First-principles data

crystal  space group  method  Heyd–Scuseria–Ernzerhof (HSE06) bulk modulus B [GPa]  shear modulus (HSE06) [GPa]  Young's modulus E from the HSE06 hybrid functional [GPa]  experiment
PdHo2BaO5  P4/mbm  HSE06  151  73  188  -
AlSmO3  Pnma  HSE06  198  124  307  bulk modulus 198 GPa (perovskite, isotropic aggregate), shear modulus 123 GPa (perovskite, isotropic aggregate value)
NaF  P63/mmc  HSE06  49  30  74  NaF (Fm-3m): bulk modulus 48.5 GPa, Young's modulus 79.01 GPa (single crystal); NaF (NaCl structure, Fm-3m): shear modulus 31.16 GPa (polycrystal, 298 K, Voigt-Reuss-Hill average of single-crystal constants, from single-crystal elastic constants)
RuSrS2  R-3m  HSE06  103  68  167  -